Computed values

According to LAK, RuCo2NiSi8 [P4/mmm] (at 4 GPa) has a calculated bandgap energy of 0.00 eV.
According to PBE+D3(BJ), VReS4 [P-6m2] (-1.5% biaxial strain in the (0001) plane) has a cell volume per atom of 15.8 Å³ per atom.
According to PBE, Al2Rh [P4/mmm] (remark: without LO-TO splitting) has an ω_max(Γ) of 357 1/cm.
According to PBE+D3(BJ), WReSe4 [P-6m2] has a cell volume per atom of 19.5 Å³ per atom.
At the HSE06 level, Ba4Ti2PtO10 [Cmce] shows a calculated minimum direct band gap of 3.727 eV.
According to LDA, zinc-blende ZnS [F-43m] (+2% uniaxial strain along [111], other dimensions held) has an energy difference ΔE with respect to the unstrained lattice of 2.793 meV/atom.
According to r2SCAN, ZnVAsO6 [Cm] has a density of 4.449 g/cm^3, an average nearest-neighbor distance of 1.732 angstrom, a lattice parameter along the a axis of 9.361 angstrom, a lattice parameter b of 3.617 angstrom, a lattice parameter c of 6.504 angstrom and an angle β between the conventional lattice vectors a and c of 103.2 deg.
According to PBE, Be2Ge [Fm-3m] (+1.5% biaxial strain in the (110) plane) has a DOS near E_F (about ±0.2 eV) of 0.104 states/eV per atom, an energy difference ΔE with respect to the unstrained lattice of 3.589 meV/atom and an average of the two in-plane principal stresses (tension taken as positive) of 2.978 GPa.
At the PBE level, TlGaSeTe [C2] (+3.38% shear strain between [100] and [010]) shows an average nearest-neighbor distance of 2.733 angstrom, a minimum first-shell distance around Se of 2.478 angstrom and a longest Se–X distance (X = first-shell neighbor) of 2.905 angstrom.
At the PET-OMat-S (machine-learned potential) level, CuAu-I ordered Ga0.5In0.5As (+1% biaxial strain in the (001) plane) (remark: without LO-TO splitting) shows an ω_max(Γ) of 224 1/cm.
According to WC, AlCu [P4/mmm] (on the lattice of CuNi) has a DOS near E_F (about ±0.2 eV) of 0.307 states/eV per atom.
According to PBEsol, K3TaNb2O9 [P4mm] (+3% uniaxial strain along [110], other dimensions held) has an average nearest-neighbor distance of 2.130 angstrom, a minimum first-shell distance around Nb of 1.894 angstrom and a longest Nb–X distance (X = first-shell neighbor) of 2.132 angstrom.
According to PBEsol, cubic perovskite potassium manganese trifluoride has a maximum site-projected spin moment of 4.389 μ_B. When it is measured, the ordered moment is 5 μB (perovskite, for Mn).
According to GFN1-xTB (tight binding), ordered WS0.5Se1.5 [C2/m] (+2% biaxial strain in the (100) plane) has a calculated bandgap energy of 1.36 eV.
At the PBEsol+D3(BJ) level, ordered MgS0.5Se0.5 [R-3m] (+2.4% biaxial strain in the (11-20) plane) shows a lowest q = 0 optical phonon frequency ν_opt (minus sign if imaginary) of 128.1 1/cm.
According to PBE, ordered Cd0.5Zn0.5O [P3m1] has a formation energy from the elements of -1.16 eV atom⁻¹.
At the r2SCAN level, B2 nickel monoaluminide [Pm-3m] (at 8 GPa) shows a lattice parameter along the a axis of 2.822 angstrom, a density of 6.328 g/cm^3, an average nearest-neighbor distance of 2.444 angstrom, a minimum first-shell distance around Ni of 2.444 angstrom, a longest Ni–X distance (X = first-shell neighbor) of 2.444 angstrom and a volumetric strain of -4.050 %. Measurements on NiAl (CsCl type, Pm-3m) at ambient pressure find a = 2.88 Å (298 K). Measurements on NiAl (Pm-3m) at ambient pressure find a density of 5.86 g/cm³.
According to PBE, ferrite (iron) has a DOS near E_F (about ±0.2 eV) of 0.966 states/eV per atom, a Fermi-surface average of v_F of 3.999 10⁵ m/s, a spin polarisation in the vicinity of the Fermi level of 46.27 %, an arithmetic mean of the Voigt and Reuss shear moduli of 84.30 GPa, a Young's modulus (Voigt–Reuss–Hill average) of 221.4 GPa and an elastic tensor component C11 of 287.2 GPa. In experiments on it, the shear modulus is 81 GPa (industrial pure iron), the Young's modulus is 210 GPa (welded) and the C11 is 237 GPa (α, bcc, single crystal, 298 K).
According to LDA, MnCoPtNi [Pmmm] (+4.5% biaxial strain in the (001) plane, other dimensions held) has a total magnetic moment per atom of 1.10 μB/atom.
At the WC level, T′-samarium cuprate [I4/mmm] shows a DOS near E_F (about ±0.2 eV) of 1.560 states/eV per atom, a spin polarisation in the vicinity of the Fermi level of 94.80 % and a maximum site-projected spin moment of 5.005 μ_B. In the lab, it shows an ordered moment of 0.37 μB (layered cuprate, for Sm).
According to WC, ordered Ta0.5Nb0.5P [Imm2] (+3% uniaxial strain along [010]) has an energy difference ΔE with respect to the unstrained lattice of 10.62 meV/atom and a uniaxial stress σ (positive in tension) of 7.072 GPa.
According to SevenNet-l3i5 (machine-learned potential), Sc2Fe2N3Cl3 [P-6m2] (remark: not the ground state) has a formation energy from the elements of -0.74 eV atom⁻¹.
At the WC level, MgSnN2 [P3m1] (-0.8% biaxial strain in the (11-20) plane) shows an energy difference ΔE with respect to the unstrained lattice of 1.153 meV/atom and an average of the two in-plane principal stresses (tension taken as positive) of -1.612 GPa.
At the PBEsol level, V6AlSb [Pm-3] (on the lattice of Nb6AlSb) shows a DOS near E_F (about ±0.2 eV) of 1.567 states/eV per atom.
At the GLLB-SC level, β-quartz silicon dioxide (-1.5% uniaxial strain along [1-100]) shows a calculated minimum direct band gap of 9.820 eV. In the lab, unstrained SiO2 (P42/mnm) shows an optical gap of 8.75 eV (single crystal, 290 K, optical absorption threshold).
According to r2SCAN, K2TiWO6 [Amm2] has a cell volume per atom of 12.5 Å³ per atom.
According to rev-vdW-DF2, SbB2N3 [P63/mcm] has a directionally averaged hole effective mass (harmonic mean) of 1.170 m_0, an arithmetic mean of the Voigt and Reuss shear moduli of 71.80 GPa, a Young's modulus (Voigt–Reuss–Hill average) of 185.5 GPa, an elastic tensor component C11 of 571.2 GPa and an elastic tensor component C12 of 268.8 GPa.
At the LDA level, delta-tungsten mononitride [P-6m2] (+1% biaxial strain in the (0001) plane) shows a perpendicular strain ε_⊥ along the (0001) normal of -0.728 %.
According to PBEsol, SnGe3 [P-3m1] (+1.6% biaxial strain in the (0001) plane) has an energy difference ΔE with respect to the unstrained lattice of 5.343 meV/atom and an average of the two in-plane principal stresses (tension taken as positive) of 2.000 GPa.
At the LAK level, Cu3Ni [Pm-3m] shows a calculated bandgap energy of 0.00 eV. Experiment gives Cu0.75Ni0.25 (alloy, Fm-3m) a band gap of 0 eV (metallic, no gap).
According to r2SCAN, fcc copper has a DOS near E_F (about ±0.2 eV) of 0.284 states/eV per atom, a Fermi-surface average of v_F of 11.49 10⁵ m/s, an arithmetic mean of the Voigt and Reuss shear moduli of 56.63 GPa, a Young's modulus (Voigt–Reuss–Hill average) of 152.2 GPa, an elastic tensor component C11 of 200.2 GPa and an elastic tensor component C12 of 144.0 GPa. As measured, it has a shear modulus of 48.3 GPa (293 K, 99.9% purity), a Young's modulus of 129.8 GPa (298 K, OFHC grade), a C11 of 168.4 GPa (fcc) and a C12 of 121 GPa (fcc, single crystal, 298 K).
At the PBE level, IrCoAl2 [P4/mmm] (+1% uniaxial strain along [110]) shows a total magnetic moment per atom of 0.07 μB/atom.